Computed values

When O8S2Si (Pnnm, no. 58) is calculated with HSE, the net magnetic moment is 0.00 μB/atom.

We ran an estimate of Ce³⁺'s light (r²SCAN+U ΔSCF and a learned potential's force constants, scaled to measurement) on AlBr6Y (C2/c, no. 15) and found that its estimated energy of Ce³⁺'s 5d-4f emission is 3.38 eV.

We ran r²SCAN on Ba3Bi2IrO10RhSr (C2, no. 5) and found that its bulk modulus is 87 GPa.

When K2Tl2V2O7 (P-3m1) is calculated with HSE, the calculated band gap is 3.18 eV.

When the (110) surface of Hg2GeSiAs4 (I-4) is calculated with r²SCAN, the adsorption energy of whole CO2 in r2SCAN is -0.18 eV.

We ran r²SCAN+rVV10 on Ru2ZnSn (P4/mmm) and found that its bulk modulus is 208 GPa.

We ran r²SCAN+rVV10 on AgBrCsRbTe (Cmc21, no. 36) and found that its density is 4.54 g/cm³, its energy above competing phases is 46 meV/atom and its cohesive energy is 2.97 eV/atom.

When GeMg6Se8 (Fm-3m, no. 225) is calculated with r²SCAN+rVV10, the net magnetic moment is 0.00 μB/atom.

We ran r²SCAN on S4SiY5 (I4/m, no. 87) and found that its net magnetic moment is 0.00 μB/atom.

When Ba8Hf8O23(O2) (Pmmm) is calculated with r²SCAN, the hole self-trapping energy is 0.57 eV and the depth of the self-trapped hole's level is 1.46 eV.

When Ga9Na7S16 (P1, no. 1) is calculated with r²SCAN+rVV10, the shear modulus is 18 GPa and the Young's modulus is 47 GPa.

When AlCaCeO6Si (R3, no. 146) is calculated with r²SCAN+U (remark: the magnetic order is undecided), the largest atomic moment is 0.95 μB, the magnetisation is 0.12 T and the lead of parallel spins over the best other order is 0.0 meV per magnetic atom.

When Nb2S4Sb3 (Pm, no. 6) is calculated with r²SCAN+D4, the net magnetic moment is 0.00 μB/atom.

When BiGaO3 (Ia-3) is calculated with r²SCAN, the bulk modulus is 122 GPa.

When Ni16Si7Y6 (Fm-3m, no. 225) is calculated with r²SCAN, the density is 6.93 g/cm³, the energy above competing phases is 29 meV/atom, the cohesive energy is 5.21 eV/atom and the states at Fermi level is 0.69 per eV per atom.

We ran HSE on N6O4Si9 (Cm, no. 8) and found that its calculated least direct gap is 1.98 eV.

When pyrochlore O7Ru2Y2 is calculated with HSE, the calculated least direct gap is 1.79 eV.

We ran RPA, on RPBE's structures on the (001) Cd2Pd5Th surface (I4/mmm, no. 139) (sites: 1) and found that its adsorption energy of H in the RPA is -0.09 eV.

When GeAs (C2/c) is calculated with r²SCAN, the volume is 26.8 Å³/atom.

When O7TiV2 (C2/c, no. 15) is calculated with r²SCAN+U+rVV10, the density is 4.26 g/cm³ and the energy above competing phases is 21 meV/atom.

We ran r²SCAN+rVV10 on NTaW (P4/nmm, no. 129) and found that its shear modulus is 197 GPa and its Young's modulus is 496 GPa.

We ran r²SCAN on HfNi2Zn3 (P6/mmm, no. 191) and found that its shear modulus is 71 GPa and its Young's modulus is 185 GPa.

We ran r²SCAN on IrPt3Si2 (I-42d, no. 122) and found that its shear modulus is 95 GPa and its Young's modulus is 253 GPa.

We ran r²SCAN+D4 on Ta2Se (P4/nmm) and found that its elongation of the equilibrium shape is 1, its flatness of the equilibrium shape is 7.16, its share of the equilibrium shape on its main form of face is 78 %, its mean surface energy of the equilibrium shape is 0.50 J/m², its formation energy of a 5 nm particle is -0.399 eV per atom and its sphericity of the equilibrium shape is 0.53.

We ran r²SCAN on MnP-type TeZr and found that its density is 7.33 g/cm³, its energy above competing phases is 25 meV/atom, its cohesive energy is 4.99 eV/atom and its states at Fermi level is 0.37 per eV per atom.

When MnSi2 (P6222) is calculated with r²SCAN, the bulk modulus is 209 GPa.

When BaLiMg2MnO12P2 (P-3, no. 147) is calculated with r²SCAN+rVV10, the volume is 12.0 Å³/atom.

When AsKZn (P4/nmm, no. 129) is calculated with r²SCAN+rVV10, the net magnetic moment is 0.00 μB/atom.

When spinel CuInS4Sn (Imma, no. 74) is calculated with r²SCAN, the shear modulus is 36 GPa and the Young's modulus is 93 GPa.

When KLi2S4V (I-42m, no. 121) is calculated with HSE, the calculated least direct gap is 2.33 eV.

When H in an interstitial position in AlMg12Sc5 (P31m, no. 157) is calculated with r²SCAN, the binding energy of one added H atom is 0.99 eV, the volume that one added H atom takes up is 2.4 Å³ and the change of the cell's net moment with one H atom added is 0.64 μB.

When BiCuI2S (P3m1, no. 156) is calculated with r²SCAN+rVV10, the bulk modulus is 29 GPa.